Computed values

r2SCAN gives RbRhF6 (R-3m, #166) (remark: doubtful: two programs disagree under PBEsol) an average nearest-neighbor distance ⟨dNN⟩ of 2.001 Å. HISS predicts that Ag6In (C2/m, #12) has a cell volume per atom of 18.2 Å^3/atom. r2SCAN predicts that Rb2PdF5 (P4/mmm, #123) (at 5 GPa) has a (V − V0)/V0 of -14.54 %. PBEsol gives CsFeF6 (R-3m, #166) a cell volume per atom of 17.3 Å^3/atom. PBEsol gives Na2PbSnCl6 (R3, #146) (-3% uniaxial strain along [0001], other dimensions held) an E_strained − E_unstrained of 1.911 meV per atom and a uniaxial stress (+ tensile, − compressive) of -0.732 GPa. HSE06 gives CsYS2 (R-3m) a computed bandgap of 3.11 eV. Measurements on Cd0.5Ca0.5O (alloy, Fm-3m) find an optical gap of 2.83 eV. evGW0@r2SCAN predicts that CaCdO2 (P4/mmm, #123) has a computed bandgap of 1.80 eV. WC predicts that RhPt (R-3m, #166) has an electronic DOS in a window of about ±0.2 eV centered on the Fermi energy of 1.705 states/eV per atom and an average Fermi velocity of 4.228 10⁵ m/s. PBEsol+SOC predicts that Fe3Co2 (Fmmm, #69) has a net spin moment of 2.20 Bohr magnetons per atom. Experimentally, Te (P3121) has a volume of 33.94 Å³/atom (diffraction). AM05 gives Te (Pm-3m) a cell volume per atom of 31.4 Å^3/atom. PET-OMAD-S (machine-learned potential) predicts that Ti3CuB4 (Pmmm, #47) has a lowest zone-centre optic mode frequency (negative when imaginary) of 172.7 cm^-1. r2SCAN+D4 gives B3GaN4 (P3m1, #156) (remark: doubtful: it includes the strain energy of another functional's geometry) a ΔHf of -0.88 eV per atom.